Computed values

Within HSE06, the (110) surface plane of AlAs (aluminium arsenide) (16.2 Å thick layer) is found to have a VBM depth below vacuum of 5.80 eV. As measured, AlAs (F-43m) has an ionisation energy of 6 eV.
a (11-20)-oriented AlIn2Sb3 surface in No. 156 (6.8 Å thick layer) was studied in HSE06@PBE, where its calculated min. direct gap equals 0.972 eV.
MoN (molybdenum mononitride) in No. 194 was studied in PBE, where its DOS near E_F (about ±0.2 eV) equals 0.377 states/eV per atom.
An ultrathin sheet of GeC (germanium carbide) in No. 187 (2-layer stack) was studied in HSE06@PBE (remark: doubtful), where its VBM depth below vacuum equals 4.97 eV.
Within SCAN, zinc-blende GaAs in F-43m is found to have an average volume per atom of 22.8 Å3/atom. When it is measured, the volume is 22.59 Å³/atom (diffraction).
Within r²SCAN, neutral O_{i} in NiAs-type CuSn (32-atom simulation cell) is found to have a DOS near E_F (about ±0.4 eV) of 0.291 states/eV per atom.
Within MACE-MPA-0 (machine-learned potential), a (100)-oriented ordered Hf0.5Zr0.5Se2 surface in No. 119 (5.3 Å thick layer) is found to have a surface energy γ of 0.10 J/m2.
Within r²SCAN, ReCrO4 in No. 215 is found to have a calculated widest band gap in the vicinity of the Fermi level of 0.280 eV and a calculated gap between the highest occupied and lowest unoccupied levels of 0.280 eV.
Within PBE, ordered AlAs0.2Sb0.2P0.6 in No. 6 is found to have a hole conductivity effective mass (directional harmonic mean) of 0.342 mₑ.
The (110) surface of rock-salt PbSe in Fm-3m (13.2 Å film) was studied in LDA (remark: doubtful: it includes the strain energy of another functional's geometry), where its surface energy γ equals 0.48 J/m2.
Within r²SCAN, Ca_{La} in LaB6 (lanthanum hexaboride) in No. 221 (substituted fraction x = 1/4) is found to have a DOS near E_F (about ±0.4 eV) of 0.115 states/eV per atom.
Within PW91, a (010)-oriented ordered Sc0.5Al0.5N surface in No. 12 (7.6 Å thick layer) (remark: doubtful: it includes the strain energy of another functional's geometry) is found to have a surface energy γ of 2.68 J/m2.
S_{Cl} in KCl (muriate of potash) (substituted fraction x = 1/16) was studied in r²SCAN, where its total spin magnetic moment of the cell equals 1 Bohr magnetons and its maximum atom-resolved spin moment equals 0.787 Bohr magnetons.
Co9S8 (nonacobalt octasulfide) in No. 139 was studied in PBE, where its cell parameter a equals 6.921 Å and its cell parameter along the c axis equals 9.788 Å.
Within PET-OMAD-S (machine-learned potential), Cd_{In} in LiInO in No. 123 (at a (001) biaxial strain of -1.5% (ordered structure's axes), site fraction 1/8) is found to have a ΔE_sub of 0.36 eV.
FeGe2TaO6 in No. 225 was studied in PBE (remark: doubtful), where its DOS near E_F (about ±0.4 eV) equals 0.296 states/eV per atom and its spin polarization around the Fermi energy equals -94.25 %.